{"formula": "tetragonal Si4C", "sg": "I-4m2", "xc": "DFT-LDA", "volume per atom [Å3/atom]": 15.2}
{"formula": "zinc-blende SiGe", "sg": "F-43m", "xc": "GGA-PBE", "volume per atom [Å3/atom]": 22.1}
{"formula": "rhombohedral BiAlO3", "sg": "R3c", "xc": "SevenNet-0 (machine-learned potential)", "volume per atom [Å3/atom]": 11.3}
{"formula": "CoNiGeSi", "sg": "Pmc21", "xc": "MACE-MPA-0 (machine-learned potential)", "volume per atom [Å3/atom]": 12.6}
{"formula": "monoclinic Sn5Ge11", "sg": "Pm", "xc": "r2SCAN+rVV10", "volume per atom [Å3/atom]": 26.4}
{"formula": "trigonal PtHgSi2", "sg": "P-3m1", "xc": "SevenNet-l3i5 (machine-learned potential)", "volume per atom [Å3/atom]": 19.7}
{"formula": "monoclinic Mg3Zn2O5", "sg": "C2/m", "xc": "MACE-MPA-0 (machine-learned potential)", "volume per atom [Å3/atom]": 9.8}
{"formula": "orthorhombic Sn3GeSi2", "sg": "Imm2", "xc": "GGA-PBE", "volume per atom [Å3/atom]": 28.6}
{"formula": "monoclinic Te", "sg": "C2", "measured": "Te (P3121): volume = 33.94 Å³/atom (diffraction)", "xc": "PBE+D3", "volume per atom [Å3/atom]": 33.7}
{"formula": "zinc-blende GaN", "measured": "GaN (P63mc): volume = 11.52 Å³/atom (diffraction)", "xc": "PET-OMat-S (machine-learned potential)", "volume per atom [Å3/atom]": 11.8}
{"formula": "In2O3", "sg": "C2/m", "measured": "In2O3 (R-3c): volume = 12.61 Å³/atom (diffraction)", "xc": "GGA-PBEsol", "volume per atom [Å3/atom]": 12.2}
{"formula": "B2 NiMn", "measured": "volume = 13.23 Å³/atom (diffraction)", "xc": "PET-OMat-S (machine-learned potential)", "volume per atom [Å3/atom]": 12.4}
{"formula": "hexagonal WC", "sg": "P-6m2", "measured": "volume = 10.32 Å³/atom (diffraction)", "xc": "GGA-PBE", "volume per atom [Å3/atom]": 10.5}
{"formula": "rhombohedral NbSSe", "sg": "R3m", "xc": "PBE+D3(BJ)", "volume per atom [Å3/atom]": 19.7}
{"formula": "zinc-blende GaP", "sg": "F-43m", "measured": "volume = 20.24 Å³/atom (diffraction)", "xc": "GGA-PBEsol", "volume per atom [Å3/atom]": 20.1}
{"formula": "Ni2Si", "sg": "Pnma", "measured": "volume = 10.92 Å³/atom (diffraction)", "xc": "MACE-MPA-0 (machine-learned potential)", "volume per atom [Å3/atom]": 11.0}
{"formula": "TaAsP", "sg": "Cm", "xc": "GGA-PBE", "volume per atom [Å3/atom]": 17.2}
{"formula": "orthorhombic In5P2As3", "sg": "Imm2", "xc": "PET-OMat-S (machine-learned potential)", "volume per atom [Å3/atom]": 28.3}
{"formula": "InAlAsSb", "sg": "P3m1", "xc": "DFT-LDA", "volume per atom [Å3/atom]": 27.7}
{"formula": "cubic SrF2", "sg": "Fm-3m", "measured": "volume = 15.54 Å³/atom (diffraction)", "xc": "GGA-PBE", "volume per atom [Å3/atom]": 16.8}
{"formula": "orthorhombic PtNi3", "sg": "Cmmm", "xc": "GGA-PBEsol", "volume per atom [Å3/atom]": 11.8}
{"formula": "tetragonal Li2AgSn2", "sg": "I41/amd", "xc": "GGA-PBEsol", "volume per atom [Å3/atom]": 20.5}
{"formula": "LuGaO3", "sg": "R3c", "xc": "r2SCAN meta-GGA", "volume per atom [Å3/atom]": 11.2}
{"formula": "Cd3MgZn2S4Se2", "sg": "P3m1", "xc": "GGA-PBEsol", "volume per atom [Å3/atom]": 23.7}